Computed values

Formula	Symmetry	System	observed	Functional	Remark	Result
Hf4InC2As	No. 187	-	-	LDA	-	density of states within about 0.2 eV of the Fermi energy 0.399 states/eV per atom
ordered Hg0.4Zn0.6Se0.8Te0.2	No. 160	-	-	LDA	-	theoretical E_gap 0.00 eV
ordered CuS0.8Te0.2	No. 82	-	-	WC	doubtful: it includes the strain energy of another functional's geometry	heat of formation -0.17 eV/atom
Ta5Co	No. 123	-	-	r²SCAN	-	bulk modulus B 212 GPa
Fe5Sn	No. 123	-	-	PET-OMat-S (machine-learned potential)	-	lowest zone-center optical phonon frequency (negative if imaginary) 108.8 cm⁻¹
ordered Hf1.5Ti1.5Ru2Ir	No. 123	-	-	SevenNet-l3i5 (machine-learned potential)	without LO-TO splitting	highest optical phonon frequency at Γ 232 cm⁻¹
Cs2MgH4	No. 139	-	Cs2MgH4 (Pnma): volume 23.59 Å³/atom (diffraction)	r2SCAN0	-	volume per atom 19.4 A^3/atom
2H-tantalum disulfide	-	uniaxially strained by +2.4% along [1-100]	unstrained TaS2 (P63/mmc): volume 19.18 Å³/atom (diffraction)	r2SCAN+D3(BJ)	-	volume per atom 19.5 A^3/atom
ordered GaSbTe2.5Se0.5	No. 1	-	-	PBEsol	doubtful	hole effective mass (harmonic mean over directions) 0.590 m0
Y3Os2Au	No. 123	-	-	PBEsol	without LO-TO splitting	highest optical phonon frequency at Γ 222 cm⁻¹
SrZnIn3	I4mm	-	-	HSE06	-	density of states within about 0.2 eV of the Fermi energy 0.231 states/eV per atom
rh-indium oxide	-	+1.5% shear, axes [0001] and [1-100]	-	GLLB-SC	doubtful	hole effective mass (harmonic mean over directions) 1.540 m0